* 27R-silicon carbide, +1.6% uniaxial strain along [11-20]: PBE conduction-band effective mass 0.38 m_0 [experiment: unstrained SiC (phase not stated): electron mass 0.6 m_e (mean value)]
* Al4Se3S (P3m1): r2SCAN+rVV10 conduction-band effective mass 0.49 m_0
* Ag3I4Li (C2/m): PW91 conduction-band effective mass 0.34 m_0
* Ge4SeSnTe4 (Cm), +1% biaxial strain in the (010) plane: PBE (remark: doubtful) conduction-band effective mass 0.28 m_0
* Al2N4ScY (Pmm2), -4.5% uniaxial strain along [100]: LDA conduction-band effective mass 0.32 m_0
* marcasite-type osmium diantimonide: optB88-vdW (remark: doubtful) conduction-band effective mass 0.82 m_0
* HgPb3S4 (P3m1): PBEsol conduction-band effective mass 0.19 m_0
* Zn3InGaO6 (R3m): PBEsol (remark: doubtful: the differences between the cells may be largely numerical noise or rounding) conduction-band effective mass 0.18 m_0 [experiment: Zn3InGaO6 (R-3m): electron mass 0.2 m_e (Seebeck coefficient against carrier density)]
* cesium lead bromide (Amm2): PBE conduction-band effective mass 0.23 m_0
* HfO6Pb2Zr (P4/mmm): r2SCAN (remark: doubtful) conduction-band effective mass 0.29 m_0
* Cd2MgTe4Zn (Cm), +3% shear strain between [100] and [010]: PBEsol conduction-band effective mass 0.09 m_0
* NiAs-type BaO (P63/mmc), -1.6% uniaxial strain along [1-100]: PBEsol (remark: doubtful) conduction-band effective mass 0.53 m_0 [experiment: unstrained BaO (phase not stated): electron mass 0.59 m_e (600 K, Hall mobility)]